| compound | space group | case | functional | remark | result | experiment |
|---|---|---|---|---|---|---|
| MoW2Se6 | P-6m2 | under an applied pressure of 1 GPa | DD-RSH-CAM | - | calculated electronic band gap 1.42 eV | - |
| Ru2La2MgLiSi4 | C222 | biaxially strained by +1.5% in the (001) plane | DFT (r2SCAN) | - | longest Mg bond length in the first coordination shell 2.552 Å; lattice strain Δd/d0 of the (001) planes -1.157 % | - |
| SnZrHfTe6 | P3m1 | biaxially strained by -0.8% in the (11-20) plane | r²SCAN+rVV10 | - | lattice strain Δd/d0 of the (11-20) planes 0.373 % | - |
| CoCu2Sr2O2Se2 | I4/mmm | - | DFT (PBEsol) | - | mean atomic volume 16.1 Å³/atom | volume = 16.72 Å³/atom (298 K, diffraction) |
| Hf2GeSiO8 | I-4 | - | WC | - | calculated electronic band gap 4.51 eV | - |
| Pt5AgP | P4/mmm | - | LDA (VWN) | - | N(E) within ~0.2 eV of EF 0.781 states/eV per atom | - |
| VCo6Si4 | P-6m2 | - | PET-OMat-S (machine-learned potential) | without LO-TO splitting | top zone-centre optical mode 466 cm-1 | - |
| stannite Cu2ZnGeSe4 | I-42m | - | TPSSh | - | calculated minimum vertical band gap 0.526 eV | Cu2ZnGeSe4 (I-4): band gap = 1.38 eV (powder, diffuse reflectance) |
| NiPtIrSi3 | Pmm2 | - | DFT (PBEsol) | without LO-TO splitting | top zone-centre optical mode 445 cm-1 | - |
| Mo2As2P | Amm2 | - | HISS | - | N(E) within ~0.4 eV of EF 0.203 states/eV per atom | - |
| PtMn2Cr | Fm-3m | at the lattice parameters of CrMn2Co | PET-OMat-S (machine-learned potential) | - | C11 268.5 GPa; C12 403.4 GPa; C44 126.9 GPa | - |
| Cu2Fe4Ti5Zr | I4/mmm | - | DFT-LDA | - | N(E) within ~0.4 eV of EF 0.918 states/eV per atom | - |
| In2Ag2Cu4Ni | C2/m | at the lattice parameters of AuCu4Ag2In2 | hybrid DFT (HSE06) | - | N(E) within ~0.2 eV of EF 0.304 states/eV per atom | - |
| CuRhF6 | P-3 | - | DFT (PBEsol) | doubtful | magnetic moment per atom 0.08 μB/atom | - |
| RuAl2 | Fddd | +1.2% uniaxial strain along [010] | DFT (PBEsol) | - | strain energy 1.832 meV per atom; uniaxial tensile stress (negative in compression) 3.514 GPa | - |
| AuAlSe2 | R-3m | - | DFT (PBEsol) | - | calculated electronic band gap 0.97 eV | - |
| Mn3Pt4Ni | Cmmm | +1.2% uniaxial strain along [100] | DFT (PBEsol) | - | N(E) within ~0.4 eV of EF 0.895 states/eV per atom; largest local magnetic moment (spin contribution) 3.479 Bohr magnetons; strain energy 1.181 meV per atom; uniaxial tensile stress (negative in compression) 2.397 GPa | - |
| TaRu2CrN4 | R3m | - | DFT (PBEsol) | - | magnetic moment per atom 0.36 μB/atom | - |
| Y6ScInN8 | P2/m | -0.5% biaxial strain in the (100) plane | hybrid DFT (HSE06) | - | calculated electronic band gap 1.46 eV | - |
| SnInPd3Ni | P3m1 | - | DFT (r2SCAN) | - | mass density 10.48 g/cm^3; average nearest-neighbor distance 2.649 Å; a 4.502 Å; lattice parameter c 5.519 Å; average of the 11 shortest interatomic distances from the Sn site 2.815 Å | - |
| octafluoronaphthalene (C10F8) | - | under an applied pressure of 1.5 GPa | revPBE0 | - | calculated minimum vertical band gap 4.724 eV | - |
| HfWTi2Si4 | Pmm2 | at 9 GPa | DFT (r2SCAN) | - | a 3.002 Å; b-axis length 8.125 Å; lattice parameter c 4.801 Å; mass density 8.088 g/cm^3; average nearest-neighbor distance 2.590 Å; d_min(Ti–first shell) 2.557 Å | - |
| CrCoBa2O5 | Ima2 | - | PBE+U | - | a 17.68 Å; b-axis length 5.883 Å; lattice parameter c 5.592 Å | - |
| Ni4Co4N | I4/mmm | - | hybrid DFT (HSE06) | doubtful | mean atomic volume 11.0 Å³/atom | - |
| AlBi2S4Cl | C2/m | under an applied pressure of 1.5 GPa | DFT (PBEsol) | doubtful: it relaxed to a cell whose proportions differ from the given one's by over 8% | calculated minimum vertical band gap 1.609 eV | - |
| Cs2PdNiH6 | P-3m1 | - | MACE-MPA-0 (machine-learned potential) | without LO-TO splitting | top zone-centre optical mode 1352 cm-1 | - |
| CrS | P63/mmc | - | DFT (PBEsol) | not the ground state | C12 35.13 GPa; C13 65.11 GPa; C33 216.4 GPa; C44 110.5 GPa; largest local magnetic moment (spin contribution) 2.290 Bohr magnetons; ν_VRH 0.177 | CrS (C2/c): ordered moment = 3.4 μB (for Cr, 77 K) |
| SnAl2MgO6 | P-3m1 | - | MACE-MPA-0+D3(BJ) (machine-learned potential) | - | bulk elastic modulus 118 GPa | - |
| InAl4P4As | I-4 | - | DD-r²SCANH | - | calculated electronic band gap 2.50 eV | - |
| boron monosulfide | P63mc | - | DFT (r2SCAN) | - | N(E) within ~0.2 eV of EF 0.311 states/eV per atom | - |
| CdIn2CaCl6 | R3 | - | r²SCAN0 | - | calculated electronic band gap 5.44 eV | - |
| SnPt2Se6 | C2/m | - | r²SCAN+D3(BJ) | - | calculated minimum vertical band gap 1.214 eV | - |